Computed values

crystal  symmetry  system  measured  functional  volume [A^3/atom]
Ba2MgAu  P4/mmm  -  -  r2SCAN+SOC  36.3
Mg₂Cu₃PtZn₆  Imm2, no. 44  -  -  r2SCAN+SOC  15.1
TiIr₇  Fm3̄m, no. 225  -2% biaxial strain in the (001) plane  -  HSE  13.7
cadmium diarsenide (CdAs₂)  P4₃2₁2, no. 96  -  -  r2SCAN+D3(BJ)  26.9
LaPrPt₁₀  Immm, no. 71  -  -  PET-OMat-S (machine-learned potential)  18.9
Y2Na2S2TeSe  Amm2  -  -  LDA  23.6
WNb₂Mo₃  Cmmm, no. 65  -  -  PET-OMat-S (machine-learned potential)  16.6
CdHg₂Zn₂Se₅  R3m, no. 160  -  -  r²SCAN  26.6
Ga2AsN  P-4m2  -  -  r²SCAN  16.5
Ti2CrMo3  R-3m  -  -  GGA-PBEsol  15.6
NbIrIn  P-62m  -  -  r²SCAN  17.2
copper aluminum oxide (CuAlO₂)  C2/m, no. 12  -  CuAlO2 (R-3m): volume = 10.04 Å³/atom (diffraction)  MACE-MPA-0 (machine-learned potential)  10.3